Calculated properties

formula & space group & case & theory & remark & result & measured \\
\hline
WMoN & I-4m2 & - & r2SCAN & - & D(E) averaged from about 0.2 eV below to about 0.2 eV above E$_F$ 0.603 states/eV per atom; Drude plasma energy ħω_p averaged over directions 5.287 eV; basal-plane Drude plasma energy ħω_p 5.610 eV; ω$_p$ ∥ c 4.573 eV; ρ$_{0λ}$ averaged over transport directions 8.458 10⁻¹⁶ Ω m²; (ρλ)_ab 7.640 10⁻¹⁶ Ω m² & - \\
cubic antiperovskite Ca$_3$NSb & - & - & r2SCAN & - & volume per atom 23 A^3/atom & volume 22.87 Å³/atom (diffraction) \\
HfV3N4 & P4/mmm & - & PBEsol & - & C$_{33}$ 568.0 GPa; C$_{44}$ 123.7 GPa; polycrystalline Poisson's ratio ν (Hill average) 0.271; aggregate compressional wave velocity V$_P$ 7.698 km/s; polycrystalline transverse sound velocity 4.314 km/s; Debye temperature from elastic wave velocities 678.1 K & - \\
cubic NbZr$_3$C$_4$ & Pm$\bar{3}$m & - & PBEsol & - & D(E) averaged from about 0.4 eV below to about 0.4 eV above E$_F$ 0.242 states/eV per atom; modulus of rigidity (Hill average) 189.6 GPa; Young's modulus (Voigt–Reuss–Hill average) 456.3 GPa; highest zone-center phonon frequency of the computed cell 568.0 1/cm; mixing energy relative to ZrC and NbC in the Fm$\bar{3}$m structure 3.114 meV atom⁻¹; polycrystalline Poisson's ratio ν (Hill average) 0.203 & - \\
Co2ZrSi2 & I4/mmm & at 20 GPa & PET-OMAD-S (machine-learned potential) & without LO-TO splitting & ω$_{max}$(Γ) 595 1/cm & - \\
zinc-blende ZnS & F$\bar{4}$3m & (001) biaxial strain, ε = -1.5% & PBEsol & - & electron band mass 0.17 mₑ & unstrained ZnS (zincblende, F-43m): electron mass 0.34 m_e (average mass at zone centre) \\
c-BAs & - & (001) biaxial strain, ε = +1.5% & PET-OMat-S (machine-learned potential) & - & volume per atom 14 A^3/atom & unstrained BAs (F-43m): volume 13.63 Å³/atom (diffraction) \\
trigonal WAlCN & P3m1 & - & PET-MAD-S 1.6 (machine-learned potential) & - & enthalpy of formation -0.3 eV/atom & - \\
Ta2VCN2 & P3m1 & - & PBEsol & - & bulk modulus K 332 GPa & - \\
rhombohedral CaCP$_2$ & R$\bar{3}$m & - & PBEsol & - & theoretical density 1.808 g/cm3; mean NN distance 1.963 angstrom; lattice parameter a 4.585 angstrom; unit-cell parameter c 17.26 angstrom; average first-shell bond length around the P site 1.644 angstrom & - \\
tetragonal Cu$_2$AgRh & P4/mmm & in the NiAgCu$_2$ lattice & PBEsol & - & mean NN distance 2.584 angstrom; ⟨d⟩ from the Rh site to its 12 NNs 2.598 angstrom & - \\
fcc Pt & - & - & PBE & - & D(E) averaged from about 0.2 eV below to about 0.2 eV above E$_F$ 1.893 states/eV per atom; mean Fermi speed 4.088 10⁵ m/s; modulus of rigidity (Hill average) 48.82 GPa; Young's modulus (Voigt–Reuss–Hill average) 137.6 GPa; C$_{11}$ 290.7 GPa; C$_{12}$ 232.3 GPa & shear modulus 61 GPa (polycrystal, 291 K, pure, cast), Young's modulus 170 GPa (fcc, 293 K), C11 348.7 GPa (single crystal, 300 K, inelastic X-ray scattering), C12 251 GPa (fcc) \\